When Al2AsBi (P3m1) is calculated with LDA, the ρ$_{calc}$ is 5.269 g/cm³, the ⟨d$_{NN}$⟩ is 2.541 Å, the lattice constant a is 4.206 Å, the lattice constant c is 13.90 Å and the average Bi-site bond length (4 nearest neighbors) is 2.668 Å.

We ran LDA on hexagonal InTe (P6$_3$/mmc, #194) (under 2 GPa pressure) (remark: doubtful: the gap is so narrow that the bands may be crossed or inverted) and found that its calculated lowest direct band-gap energy E$_{dir}$ is 0.384 eV. In experiments on InTe (P63/mmc), the band gap is 1.8 eV (film, 2 layers, scanning tunnelling spectroscopy).

When tetragonal Hf$_2$SnBaO$_6$ (P4/mmm, #123) is calculated with HSE06@PBE, the calculated energy gap is 4.30 eV.

We ran PBEsol on rhombohedral HfWCSi (R3m, #160) and found that its volume is 14.0 Å3/atom.

We ran PBEsol on 4H diamond (C) (P63/mmc) (+1.6% uniaxial strain along [0001], other dimensions held) (remark: without LO-TO splitting) and found that its maximum zone-center phonon frequency (no LO-TO splitting) is 1302 cm-1. In the lab, unstrained C (diamond, Fd-3m) shows a highest zone-centre phonon of 1332 cm⁻¹ (single crystal, T2g, Raman).

We ran PBEsol on cubic NaH (Fm$\bar{3}$m, #225) (+1% isotropic strain within the (001) plane) and found that its ε(0) is 10.0.

We ran PET-MAD-S 1.6 (machine-learned potential) on hexagonal GaN (P6$_3$/mmc, #194) and found that its energy difference ΔE with respect to the wurtzite phase is 619.3 meV per atom.

When Ge2Si (C2/m) (+1% biaxial strain in the (001) plane, other dimensions held) is calculated with GW (G0W0 from PBEsol), the calculated energy gap is 0.80 eV.

When tetragonal IrTaBa$_2$O$_6$ (P4/mmm, #123) (+3% isotropic strain within the (001) plane) is calculated with LDA, the DOS near E$_F$ (about ±0.2 eV) is 0.384 states/eV per atom, the elastic strain energy is 31.05 meV per atom and the avg. in-plane stress (+ = tension) is 11.55 GPa.

We ran RPBE+D3 on GaAlP2 (P-4m2) (-2.4% biaxial strain in the (100) plane, other dimensions held) and found that its direction-averaged hole mass m$_h$ (harmonic mean) is 0.295 m_0, its elastic strain energy is 16.13 meV per atom and its avg. in-plane stress (+ = tension) is -5.386 GPa.

We ran LDA on rhombohedral InScY$_2$N$_4$ (R$\bar{3}$m, #166) (remark: without LO-TO splitting) and found that its maximum zone-center phonon frequency (no LO-TO splitting) is 594 cm-1.

When tetragonal TaScSn$_2$O$_6$ (P4/mmm, #123) is calculated with MACE-MPA-0 (machine-learned potential) (remark: without LO-TO splitting), the maximum zone-center phonon frequency (no LO-TO splitting) is 726 cm-1.

When rhombohedral SrPb$_2$P$_2$O$_8$ (R$\bar{3}$m, #166) is calculated with HSE06, the calculated energy gap is 5.42 eV.

We ran LDA on CuIn (R-3m) (remark: doubtful) and found that its Fermi-surface average of v$_F$ is 10.54 10⁵ m/s.

We ran PBE on Bi2FeAlO6 (P4/mmm, No. 123) and found that its volume is 11.1 Å3/atom.

We ran r2SCAN on AuIn3Sn4 (C2/m) and found that its DOS near E$_F$ (about ±0.2 eV) is 0.442 states/eV per atom.

We ran PBEsol+D3 on rhombohedral Sn$_2$CdMgO$_6$ (R3, #146) (-0.5% isotropic strain within the (0001) plane) and found that its direction-averaged hole mass m$_h$ (harmonic mean) is 2.128 m_0.

When diamond-cubic Ge (Fd-3m) is calculated with Tersoff (force field), the H$_V$ (empirical estimate) is 8.746 GPa, the longitudinal sound velocity v$_l$ (polycrystalline) is 5.359 km/s, the aggregate shear-wave velocity V$_S$ is 3.296 km/s and the Θ$_D$ (elastic) is 382.9 K. In experiments on it, the Knoop hardness is 800 kgf/mm² (diamond, 298 K), the longitudinal speed of sound is 5400 m/s (low frequency), the transverse speed of sound is 3.1 km/s (293 K) and the Debye temperature is 378 K (diamond).

When rhombohedral Co$_2$LiOF$_3$ (R3m, #160) is calculated with PBE+U, the largest local spin magnetic moment μ$_{spin}$ is 2.730 μB.

We ran r2SCAN on trigonal AlGa$_2$As$_3$ (P3m1, #156) and found that its volume is 22.8 Å3/atom.

When monoclinic CdZnSSe (Pm, #6) is calculated with PET-OMAD-S+D3(BJ) (machine-learned potential), the volume is 22.7 Å3/atom.

When gamma-InSe (R3m) is calculated with rVV10 (remark: without LO-TO splitting), the maximum zone-center phonon frequency (no LO-TO splitting) is 211 cm-1. Experimentally, it has a highest zone-centre phonon of 225 cm⁻¹ (γ (3R), single crystal, A1 nonpolar mode, Raman scattering).

When Ba2OI2 (Cmmm) is calculated with PBE, the volume is 36.1 Å3/atom.

When tetragonal Ti$_2$PbCaO$_6$ (P4/mmm, #123) is calculated with PBEsol, the E$_f$ is -2.81 eV/atom.